Computed values

Calculations on CuPt-ordered In$_{0.5}$Ga$_{0.5}$Sb with PBE (remark: doubtful) yield a shear modulus (VRH average) of 17.74 GPa, a polycrystalline Young's modulus (Hill) of 46.29 GPa, a C$_{11}$ of 63.33 GPa, a C$_{12}$ of 32.96 GPa, a C$_{13}$ of 21.05 GPa and a C$_{33}$ of 78.20 GPa.

Calculations on HgTe (F-43m) with PET-OMAD-S (machine-learned potential) yield a shear modulus (VRH average) of 8.85 GPa, a polycrystalline Young's modulus (Hill) of 24.61 GPa, a C$_{11}$ of 42.46 GPa, a C$_{12}$ of 34.82 GPa, a C$_{44}$ of 15.36 GPa and a ν$_{VRH}$ of 0.390. Experiment gives it a shear modulus of 14.7 GPa, a Young's modulus of 39.4 GPa (290 K, Hill average from single-crystal stiffnesses), a C11 of 59.7 GPa, a C12 of 36.76 GPa (single crystal, 290 K, ultrasonic), a C44 of 20.4 GPa (single crystal, 290 K) and a Poisson's ratio of 0.344 (isotropic average of measured elastic constants).

Calculations on rock-salt AlN with PBE yield a shear modulus (VRH average) of 220.3 GPa, a polycrystalline Young's modulus (Hill) of 509.4 GPa, a C$_{11}$ of 419.2 GPa, a C$_{12}$ of 160.9 GPa, a C$_{44}$ of 315.0 GPa and a ν$_{VRH}$ of 0.156. As measured, AlN (P63mc) has a shear modulus of 130 GPa (polycrystal, ultrasonic) and a Poisson's ratio of 0.24 (ceramic, 298 K, hot-pressed). As measured, AlN (wurtzite, P63mc) has a Young's modulus of 300 GPa (ceramic).

Calculations on Se (#5) with MACE-MPA-0+D3(BJ) (machine-learned potential) yield a shear modulus (VRH average) of 7.23 GPa, a polycrystalline Young's modulus (Hill) of 19.41 GPa and a ν$_{VRH}$ of 0.343. As measured, Se (amorphous) has a shear modulus of 3.74 GPa (glass, listed for glass transition range), a Young's modulus of 10 GPa and a Poisson's ratio of 0.322 (293 K).

With MACE-MPA-0+D3(BJ) (machine-learned potential), we obtain for Sc$_{2}$AlInN$_{4}$ (#47) a shear modulus (VRH average) of 136.8 GPa, a polycrystalline Young's modulus (Hill) of 338.6 GPa, a maximum zone-centre phonon frequency ω$_{max}$ of the modelled cell of 598.0 cm⁻¹, a ΔH$_{mix}$ relative to Sc$_{3}$InN$_{4}$ (Pmmm) and Al$_{3}$InN$_{4}$ (Pmmm) of 40.52 meV per atom, a ν$_{VRH}$ of 0.238 and a polycrystalline longitudinal sound velocity of 8.537 km s⁻¹.

With PBE+D3(BJ), we obtain for Sr$_{2}$CaPbO (#123) (remark: doubtful) a shear modulus (VRH average) of 38.98 GPa, a polycrystalline Young's modulus (Hill) of 92.13 GPa, a ν$_{VRH}$ of 0.182, a polycrystalline longitudinal sound velocity of 4.201 km s⁻¹, a transverse wave speed c$_{T}$ in a polycrystalline solid of 2.620 km s⁻¹ and a Debye temperature derived from elastic moduli of 291.4 K.

Calculations on Al$_{2}$B$_{3}$As$_{5}$ (#8) with PET-MAD-S 1.6+D3(BJ) (machine-learned potential) yield a shear modulus (VRH average) of 73.43 GPa, a polycrystalline Young's modulus (Hill) of 176.6 GPa, a maximum zone-centre phonon frequency ω$_{max}$ of the modelled cell of 643.6 cm⁻¹, a ν$_{VRH}$ of 0.203, a Vickers hardness (empirical model) of 11.09 GPa and a polycrystalline longitudinal sound velocity of 6.581 km s⁻¹.

With PET-MAD-S 1.6 (machine-learned potential), we obtain for Mg$_{3}$AlBS$_{6}$ (#31) a shear modulus (VRH average) of 26.02 GPa, a polycrystalline Young's modulus (Hill) of 67.08 GPa, a maximum zone-centre phonon frequency ω$_{max}$ of the modelled cell of 817.8 cm⁻¹, a ΔH$_{mix}$ relative to Mg$_{3}$B$_{2}$S$_{6}$ (Pnnm) and Mg$_{3}$Al$_{2}$S$_{6}$ (Pnnm) of 6.581 meV per atom, a ν$_{VRH}$ of 0.289 and a polycrystalline longitudinal sound velocity of 6.119 km s⁻¹.

With PBE, we obtain for ordered Zn$_{0.25}$Cd$_{0.75}$O (#221) a shear modulus (VRH average) of 46.47 GPa, a polycrystalline Young's modulus (Hill) of 124.8 GPa, a ν$_{VRH}$ of 0.343, a polycrystalline longitudinal sound velocity of 5.079 km s⁻¹, a transverse wave speed c$_{T}$ in a polycrystalline solid of 2.481 km s⁻¹ and a Debye temperature derived from elastic moduli of 354.5 K.

Calculations on CoMg$_{3}$ZnO$_{5}$ (#44) with rigid-ion Morse (force field) yield a shear modulus (VRH average) of 102.0 GPa, a polycrystalline Young's modulus (Hill) of 255.2 GPa, a maximum zone-centre phonon frequency ω$_{max}$ of the modelled cell of 671.0 cm⁻¹ and a ΔH$_{mix}$ relative to CoZn$_{4}$O$_{5}$ (Immm) and CoMg$_{4}$O$_{5}$ (Immm) of 0.812 meV per atom.

Calculations on Si$_{3}$Ge$_{2}$Sn (#156) with PET-OMat-S (machine-learned potential) yield a shear modulus (VRH average) of 39.93 GPa, a polycrystalline Young's modulus (Hill) of 98.80 GPa, a C$_{11}$ of 118.3 GPa, a C$_{12}$ of 34.09 GPa, a C$_{13}$ of 31.12 GPa and a C$_{33}$ of 135.3 GPa.

With PBEsol, we obtain for ordered CdTe$_{0.75}$S$_{0.25}$ (#215) a shear modulus (VRH average) of 14.60 GPa, a polycrystalline Young's modulus (Hill) of 39.60 GPa, a ΔH$_{mix}$ relative to CdTe (F$\bar{4}$3m) and CdS (F$\bar{4}$3m) of 25.75 meV per atom, a ν$_{VRH}$ of 0.356, a polycrystalline longitudinal sound velocity of 3.393 km s⁻¹ and a transverse wave speed c$_{T}$ in a polycrystalline solid of 1.605 km s⁻¹.